DFT results

1. orthorhombic Rh₂Re in Cmcm, biaxially strained by +1% in the (010) plane: PBEsol volume 14 Å³/atom
2. Cd2Mg2STe3 in Pmm2: PBEsol volume 31 Å³/atom
3. orthorhombic Ge₇C in Amm2, biaxially strained by +1.6% in the (001) plane: HSE12 volume 20 Å³/atom
4. CdAgCu in I4mm: HSE06 volume 17 Å³/atom
5. orthorhombic CdMg₂O₃ in Cmcm: r2SCAN volume 11 Å³/atom
6. tetragonal ordered In₂.₅Ga₀.₅S₄ in I-4, at a pressure of 8 GPa: HISS volume 19 Å³/atom
7. monoclinic HgK₂Br₂Cl₂ in C2/m: LDA volume 29 Å³/atom
8. monoclinic GeTe₂ (germanium ditelluride) in P2₁/c: vdW-DF3-opt1 volume 31 Å³/atom
9. rhombohedral InB₄NAs₄ in R3m, biaxially strained by +2.4% in the (10-10) plane: MACE-MPA-0 (machine-learned potential) volume 15 Å³/atom
10. layered LiMoO2 in R-3m, at 2 GPa: revTPSS volume 9 Å³/atom
11. monoclinic YNbO₄ (yttrium niobate) in P2/c, -2.4% uniaxial strain parallel to [100]: HISS volume 12 Å³/atom [measured: unstrained YNbO4 (C2/c): volume = 12.36 Å³/atom (diffraction)]
12. CrIr3 in Pm-3m: optB88-vdW volume 14 Å³/atom
13. orthorhombic AgSbS₃ in Cmcm: mBEEF volume 23 Å³/atom
14. tetragonal In₂Co in P4/mmm: PBEsol volume 19 Å³/atom [measured: In2Co (Fddd): volume = 18.46 Å³/atom (diffraction)]
15. tetragonal AlMnSi in I4mm: LDA volume 11 Å³/atom
16. monoclinic In₅N₂PSbAs in Cm: HSE06 volume 23 Å³/atom